DFT results

When HgGd2O4 (C2/m) is calculated with r2SCAN (remark: the magnetic order is undecided), the largest atomic moment is 6.85 μB, the magnetisation is 0.00 T and the lead of parallel spins over the best other order is -3 meV per magnetic atom.

We ran r2SCAN+rVV10 on CrAsSe3 (C2/m) and found that its largest atomic moment is 2.88 μB, its magnetisation is 0.30 T and its lead of parallel spins over the best other order is 4 meV per magnetic atom.

We ran r2SCAN on CoHf2 (I4/mcm) and found that its largest atomic moment is 0.74 μB, its magnetisation is 0.00 T, its size of the spin polarisation at Fermi level is 0.00 % and its lead of parallel spins over the best other order is -23 meV per magnetic atom.

We ran r2SCAN on MnCo8 (I4/mmm) and found that its largest atomic moment is 3.47 μB, its magnetisation is 2.09 T and its lead of parallel spins over the best other order is 89 meV per magnetic atom.

When Al6Fe5 (I4/mmm) is calculated with r2SCAN+rVV10, the largest atomic moment is 2.20 μB, the magnetisation is 0.00 T, the size of the spin polarisation at Fermi level is 0.00 % and the lead of parallel spins over the best other order is -61 meV per magnetic atom.

We ran r2SCAN+U on VO(SeO3) (P21/c) (remark: the magnetic order is undecided) and found that its largest atomic moment is 0.72 μB, its magnetisation is 0.15 T and its lead of parallel spins over the best other order is -1 meV per magnetic atom.

When KV3O7 (C2/m) is calculated with r2SCAN (remark: the magnetic order is undecided), the largest atomic moment is 0.65 μB, the magnetisation is 0.16 T and the lead of parallel spins over the best other order is 0.0 meV per magnetic atom.

Experiment gives GaPtMn (P63/mmc) a saturation moment per atom of 0.8767 μB (Ni2In type, powder, 4 K, VSM magnetometry). We ran r2SCAN on hexagonal GaPtMn and found that its largest atomic moment is 4.04 μB, its magnetisation is 1.05 T, its size of the spin polarisation at Fermi level is 2 % and its lead of parallel spins over the best other order is 40 meV per magnetic atom.

We ran r2SCAN on IrAc6O12 (R-3) and found that its largest atomic moment is 1.22 μB, its magnetisation is 0.00 T and its lead of parallel spins over the best other order is -2 meV per magnetic atom.

When Fe4CaSb12 skutterudite is calculated with r2SCAN, the largest atomic moment is 1.45 μB, the magnetisation is 0.00 T, the size of the spin polarisation at Fermi level is 0.00 % and the lead of parallel spins over the best other order is -46 meV per magnetic atom.

We ran HSE06 on VAl2O5 (Cmcm) (remark: the magnetic order is undecided) and found that its largest atomic moment is 0.77 μB, its magnetisation is 0.15 T and its lead of parallel spins over the best other order is 0.0 meV per magnetic atom.

When MnZn3S4 (I-42m) is calculated with r2SCAN+rVV10, the largest atomic moment is 4.17 μB, the magnetisation is 0.00 T and the lead of parallel spins over the best other order is -7 meV per magnetic atom.

When OsFeSi2 (P2_1) is calculated with r2SCAN, the largest atomic moment is 2.00 μB, the magnetisation is 0.47 T, the size of the spin polarisation at Fermi level is 83 % and the lead of parallel spins over the best other order is 17 meV per magnetic atom.

We ran r2SCAN+U on CrZrSbO6 (P42nm) and found that its largest atomic moment is 2.46 μB, its magnetisation is 0.00 T and its lead of parallel spins over the best other order is -2 meV per magnetic atom.

Experiment gives MnLi2O3 (C2/m) an ordered moment of 2.345 μB (for Mn, 6 K, neutron powder diffraction). We ran r2SCAN+rVV10 on layered MnLi2O3 and found that its largest atomic moment is 2.47 μB, its magnetisation is 0.00 T and its lead of parallel spins over the best other order is -1 meV per magnetic atom.

When L21 MnNi2Ge is calculated with r2SCAN, the largest atomic moment is 3.68 μB, the magnetisation is 1.06 T, the size of the spin polarisation at Fermi level is 21 % and the lead of parallel spins over the best other order is 83 meV per magnetic atom.